HfTaCu in #107 was studied in TM (remark: doubtful: it includes the strain energy of another functional's geometry), where its E_f equals 0.05 eV per atom.
Within HSE06, MgHgS2 in Cm is found to have an E_f of -0.83 eV per atom.
Within HSE06, L12 titanium trialuminide is found to have an E_f of -0.41 eV per atom. Measurements on TiAl3 (I4/mmm) find a formation enthalpy of -142.26 kJ/mol, or -0.36861 eV/atom (298 K).
CsNa2InCl6 in #146 was studied in PET-OMat-S (machine-learned potential), where its E_f equals -1.74 eV per atom.
Within PBEsol, W3Rh5 in #38 is found to have an E_f of -0.23 eV per atom.
Within BEEF-vdW, Hf2Nb2C3N in #47 is found to have an E_f of -0.96 eV per atom.
MnNi5 in Cmmm was studied in PBEsol, where its E_f equals -0.05 eV per atom.
Within LAK, VW2C2N in #38 (remark: doubtful: it includes the strain energy of another functional's geometry) is found to have an E_f of -0.39 eV per atom.
Heusler ScCu2Ga in Fm-3m was studied in BEEF-vdW, where its E_f equals -0.37 eV per atom.
beta-cristobalite silica in #122 was studied in PBEsol, where its E_f equals -2.89 eV per atom. As measured, SiO2 (phase not stated) has a formation enthalpy of -911 kJ/mol (298 K, crystalline).
Sn4S6TeSe in #156 was studied in MACE-MPA-0+D3(BJ) (machine-learned potential), where its E_f equals -0.46 eV per atom.
Ba2AuCu in #225 was studied in SevenNet-l3i5 (machine-learned potential), where its E_f equals -0.34 eV per atom.
calcium molybdate (CaMoO4) in #13 was studied in PBEsol (remark: doubtful: it relaxed to a cell whose proportions differ from the given one's by over 8%), where its E_f equals -2.55 eV per atom. Measurements on CaMoO4 (I41/a) find a formation enthalpy of -1541.4 kJ/mol (single crystal, 298 K).
Within PBEsol, L11 AuCu is found to have an E_f of 0.02 eV per atom. Experiment gives AuCu (P4/mmm) a formation enthalpy of -18 kJ/mol (320 K).
CuInGeTe3Se in P1 was studied in PET-OMAD-S (machine-learned potential), where its E_f equals -0.17 eV per atom.
WPtCu in #129 was studied in r2SCAN-L, where its E_f equals -0.13 eV per atom.